Hf₂Ti₂C₃N (space group R3m), at a pressure of 12 GPa; TPSS; electronic density of states near the Fermi level (within about 0.2 eV) 0.176 states/eV per atom
ordered Sc₀.₇₅Al₀.₂₅N (space group Cmmm); r2SCAN0; theoretical band gap 2.31 eV
MnFeAlAs (space group P2₁), uniaxial strain ∥ [100]: +1%; DFT (PBEsol); a 4.671 Å; b lattice parameter 4.633 Å; c-axis lattice parameter 4.664 Å; mass per unit volume 7.007 g/cm³; average distance from each atom to its closest neighbor 2.351 Å; minimum distance from Mn to its nearest neighbors 2.361 Å
pyrite-type platinum diphosphide; DFT (r2SCAN); mass per unit volume 9.096 g/cm³; average distance from each atom to its closest neighbor 2.257 Å; a 5.726 Å; average distance from the P site to its 4 nearest neighbors 2.349 Å; vs experiment: density 9.01 g/cm³, a = 5.68 Å (C2 (pyrite type))
In₅GaP₆ (space group P31m); DFT (PBEsol); C13 37.10 GPa; C33 138.2 GPa; C44 28.43 GPa; VRH Poisson's ratio 0.287; Vickers hardness (empirical model) 5.182 GPa; longitudinal wave speed cL in a polycrystal 4.944 km s⁻¹
D022 VAl3 (space group I4/mmm); DFT (PBE); cell volume per atom 14.7 Å³ per atom
AuCd-type MoIr; DFT (LDA); electronic density of states near the Fermi level (within about 0.2 eV) 0.690 states/eV per atom; mean carrier speed at the Fermi energy 5.645 10⁵ m/s
HfSiGe₂ (space group P3m1); DFT (PBE); mass per unit volume 5.720 g/cm³; average distance from each atom to its closest neighbor 2.491 Å; a 4.070 Å; c-axis lattice parameter 7.118 Å; average distance from the Hf site to its 4 nearest neighbors 2.646 Å
Ge₃Si₅C₅Sn₃ (space group R3m), under biaxial strain of +4.5% in the (0001) plane; DFT (PBE); lattice strain Δd/d0 of the (0001) planes -1.397 %
PbGeSi₄N₈ (space group R3m); TPSS; me* 0.32 m0
AuAgCd₂ (space group Fm-3m); DFT (PBEsol); average distance from each atom to its closest neighbor 2.870 Å; a 6.629 Å; average distance from the Cd site to its 8 nearest neighbors 2.870 Å; vs experiment: a = 6.646 Å (Heusler, 24.82 Ag, 25.11 Au, 50.07 at.% Cd)
zinc blende gallium monoarsenide (space group F-43m); DFT (LDA); hole effective mass (harmonic mean over directions) 0.068 m0; vs experiment: hole mass 0.47 m_e (zincblende, 300 K)
zinc blende ZnS, under biaxial strain of -1.2% in the (001) plane; DFT (PBE); cell volume per atom 19.9 Å³ per atom; vs experiment: unstrained ZnS (F-43m): volume 19.84 Å³/atom (diffraction)
columbite titanium(IV) oxide; rigid-ion Morse (force field); cell volume per atom 10.4 Å³ per atom; vs experiment: TiO2 (P42/mnm): volume 10.41 Å³/atom (diffraction)
Mg₂ZnO₃ (space group P-3m1), -3.6% strain along [0001], no Poisson relaxation; PBE0; theoretical lowest direct band-gap energy E_dir 5.893 eV
Ti₃V₂N₅ (space group Immm), uniaxial strain ∥ [100]: -1%; DFT (r2SCAN); electronic density of states near the Fermi level (within about 0.2 eV) 0.627 states/eV per atom; strain energy 1.371 meV/atom; uniaxial stress (tension positive) -4.494 GPa